We ran HSE06@PBE on vacancy-ordered double perovskite Rb2SnBr6 (Fm-3m) and found that its calculated Eg is 2.30 eV.
When MgLu4Pd2Zn (R-3m) is calculated with MACE-MPA-0 (machine-learned potential), the lowest ω_opt(Γ) (< 0 if imaginary) is 46.24 1/cm.
When B2 RuAl (Pm-3m) is calculated with DFT (LDA), the DOS within ~0.2 eV of EF is 0.757 states/eV per atom, the mean Fermi velocity ⟨vF⟩ is 5.803 10⁵ m/s, the VRH shear modulus G is 118.0 GPa, the VRH Young's modulus is 302.8 GPa, the c11 is 353.8 GPa and the c12 is 171.3 GPa. In the lab, RuAl (Pm-3m) shows a shear modulus of 106 GPa (polycrystal, experimental column of Table 8) and a Young's modulus of 267 GPa (B2).
When HfTiCSi (R3m) (ε_biax = +3% in the (0001) plane) is calculated with DFT (r2SCAN), the DOS within ~0.2 eV of EF is 0.435 states/eV per atom, the mean Fermi velocity ⟨vF⟩ is 4.760 10⁵ m/s and the mean in-plane stress (negative in compression) is 6.919 GPa.
When CdCr2O5 (Cmcm) is calculated with PBE+U, the net spin moment is 0.50 μB per atom.
When cubic CsPbBr3 (Pm-3m) (-2.4% axial strain in the [111] direction) is calculated with GW (G₀W₀@LDA), the calculated Eg is 2.38 eV.
We ran PET-OMat-S (machine-learned potential) on hexagonal CdTe (optimized starting from the Cmc2_1 phase) and found that its mean atomic volume is 36.4 Å^3/atom. Measurements on CdTe (F-43m) find a volume of 34.01 Å³/atom (diffraction).
When Al2NP (P3m1) is calculated with DFT (PBEsol), the c44 is 48.91 GPa.
We ran GFN1-xTB (tight binding) on ordered Si0.5Ge0.5 (Pm) and found that its VRH shear modulus G is 38.10 GPa, its VRH Young's modulus is 98.07 GPa, its Poisson's ratio (Hill) is 0.287, its HV (empirical estimate) is 5.754 GPa and its aggregate compressional wave velocity VP is 5.938 km/s.
When hcp La (ε_biax = +1% in the (0001) plane) is calculated with DFT (LDA), the mean atomic volume is 32.9 Å^3/atom. Measurements on unstrained La (Fm-3m) find a volume of 37.03 Å³/atom (diffraction).
We ran DFT (r2SCAN) on a freestanding sheet of TiSe2 (isotropic in-plane strain of +1.5%) (remark: doubtful) and found that its E_vac − EF is 5.44 eV.
When TeMoO6 (P4mm) is calculated with DFT (PBEsol), the ΔHf is -1.41 eV/atom.
When In3GaSb4 (P-43m) is calculated with DFT (PBE), the ΔHf is -0.12 eV/atom.
When α-LiAlO2 (ε_biax = -2.4% in the (0001) plane) is calculated with rigid-ion Morse (force field), the total energy per atom referenced to zero strain is 15.91 meV/atom and the mean in-plane stress (negative in compression) is -13.94 GPa.
When ordered CaBr1.5Cl0.5 (Pm) (-1.2% axial strain in the [001] direction) is calculated with DFT (r2SCAN), the total energy per atom referenced to zero strain is 0.289 meV/atom and the tension-positive uniaxial stress is -0.238 GPa.
We ran r2SCAN+D4 on hexagonal La2O3 (P-3m1) (ε_biax = +1.5% in the (10-10) plane) and found that its total energy per atom referenced to zero strain is 2.355 meV/atom and its mean in-plane stress (negative in compression) is 1.709 GPa.